{"formula": "CSe2", "sg": "#64", "xc": "HSE06+D3(BJ)", "computed band gap [eV]": 2.64}
{"formula": "Ta2MoMn", "sg": "#225", "xc": "r²SCAN", "energy of formation [eV per atom]": -0.09}
{"formula": "Ba2Ir2Al7Tl", "sg": "P2/m", "xc": "MACE-MPA-0 (machine-learned potential)", "lowest optical phonon at the zone centre (negative if imaginary) [cm⁻¹]": 24.23}
{"formula": "kesterite Cu2ZnSnSe4", "sg": "I-4", "xc": "SOGGA", "volume [Å³ per atom]": 22.4, "observed": "Cu2ZnSnSe4 (I-42m): volume 22.93 Å³/atom (diffraction)"}
{"formula": "Ba2CdS3", "sg": "#62", "xc": "GGA-PBEsol", "mean electron mass [electron masses]": 0.69}
{"formula": "Hf2CBi", "sg": "P63/mmc", "xc": "SevenNet-0 (machine-learned potential)", "elastic constant C44 [GPa]": 35.98, "Poisson's ratio (Hill average)": 0.324, "longitudinal speed of sound in a polycrystal [km/s]": 3.722, "transverse speed of sound in a polycrystal [km/s]": 1.898, "elastic Debye temperature [K]": 240.5}
{"formula": "CuSiF6", "sg": "#2", "case": "with the lattice vectors of CuGeF6", "xc": "PBE0-1/3", "net moment [μB per atom]": 0.12}
{"formula": "AlMo3", "sg": "#225", "xc": "LDA", "volume [Å³ per atom]": 14.7}
{"formula": "Hf4Nb4Mo", "sg": "#139", "case": "+1.2% axial strain in the [100] direction", "xc": "r²SCAN", "lattice constant c [Å]": 3.338, "density [g/cm³]": 11.19, "mean distance to the nearest neighbour [Å]": 2.809, "shortest distance from Mo to its first shell of neighbours [Å]": 2.820, "longest distance from Mo to its first shell of neighbours [Å]": 2.820, "mean transverse strain [%]": -0.367}
{"formula": "CsBe4As3", "sg": "#123", "case": "uniaxial strain ∥ [001]: +3%, transverse dimensions constant", "xc": "GLLB-SC", "hole mass (harmonic mean over directions) [m_e]": 0.315}
{"formula": "Na2TiWN4", "sg": "I-4", "xc": "HSE", "elastic constant C33 [GPa]": 99.66, "elastic constant C44 [GPa]": 49.94, "Poisson's ratio (Hill average)": 0.272, "longitudinal speed of sound in a polycrystal [km/s]": 5.191, "transverse speed of sound in a polycrystal [km/s]": 2.904, "elastic Debye temperature [K]": 392.4}
{"formula": "Ti7Ni6", "sg": "R-3m", "case": "+0.75% biaxial strain in the (0001) plane", "xc": "HSE", "remark": "doubtful: the cell's symmetry or starting geometry may have kept it from a lower structure", "density of states within about 0.4 eV of the Fermi level [states/eV per atom]": 0.895, "energy relative to the unstrained cell [meV/atom]": 5.634, "mean in-plane stress, positive in tension [GPa]": 1.958}